First-principles data

compound & symmetry & case & measured & method & remark & result \\
\hline
monoclinic ordered In$_{0.5}$Al$_{0.5}$P & #8 & - & - & PBEsol+D3(BJ) & - & hole effective mass m$_{h}$* harmonically averaged over directions 0.311 m_0 \\
Al$_{4}$TeSeO$_{2}$ & - & isolated sheet & - & PBEsol+D3(BJ) & doubtful: it includes the strain energy of another functional's geometry & enthalpy of formation -1.09 eV per atom \\
B4 ZnO(10$\bar{1}$0) surface & - & 5.7 Å film & ionisation energy = 8 eV ((10-10) face) & r2SCANh+D4 & - & E$_{vac}$ − E$_{VBM}$ 6.58 eV \\
NbB & - & (001)-oriented film, about 8 Å thick & - & DFT-r2SCAN & - & workfunction 3.44 eV \\